{"formula": "Ba2Cu2HfTe5", "sg": "C2/m", "xc": "r2SCAN", "mean atomic volume [A^3/atom]": 31}
{"formula": "InCrNbO7", "sg": "P-1", "xc": "r2SCAN+rVV10", "mean atomic volume [A^3/atom]": 16}
{"formula": "In3SbSe3", "sg": "Pnma", "xc": "r2SCAN+rVV10", "mean atomic volume [A^3/atom]": 28}
{"formula": "ordered Hg0.125Zn0.875Te", "sg": "F-43m", "xc": "r2SCAN+rVV10", "mean atomic volume [A^3/atom]": 29}
{"formula": "LaAlN2", "sg": "Pna2_1", "xc": "r2SCAN", "mean atomic volume [A^3/atom]": 15}
{"formula": "NaTeOF5", "sg": "P1", "xc": "r2SCAN", "mean atomic volume [A^3/atom]": 15}
{"formula": "Mg24Pt16Zn9", "sg": "R3m", "xc": "PBEsol", "mean atomic volume [A^3/atom]": 17}
{"formula": "CrB2", "sg": "P6_3/mmc", "measured": "CrB2 (P6/mmm): volume 7.82 Å³/atom (diffraction)", "xc": "r2SCAN", "mean atomic volume [A^3/atom]": 8}
{"formula": "Sr4Sm4Ga3AlO16", "sg": "P-1", "xc": "rev-vdW-DF2", "mean atomic volume [A^3/atom]": 13}
{"formula": "ZrTeO4", "sg": "P2_1/c", "xc": "r2SCAN", "mean atomic volume [A^3/atom]": 13}
{"formula": "SiB6CP6", "sg": "R3m", "xc": "r2SCAN+rVV10", "mean atomic volume [A^3/atom]": 12}
{"formula": "Ti10Hg7N6", "sg": "P-6m2", "xc": "r2SCAN", "mean atomic volume [A^3/atom]": 15}
{"formula": "NiO", "sg": "P6_3/mmc", "measured": "NiO (Fm-3m): volume 9.11 Å³/atom (diffraction)", "xc": "r2SCAN+U", "mean atomic volume [A^3/atom]": 9}
{"formula": "NaNdMnWO6", "sg": "Pc", "xc": "HSE06", "mean atomic volume [A^3/atom]": 12}
{"formula": "Ba3Ge4", "sg": "Cmcm", "measured": "Ba3Ge4 (Cmmm): volume 31.12 Å³/atom (diffraction)", "xc": "r2SCAN", "mean atomic volume [A^3/atom]": 33}
{"formula": "BaPdAs", "sg": "P2_13", "xc": "r2SCAN", "mean atomic volume [A^3/atom]": 26}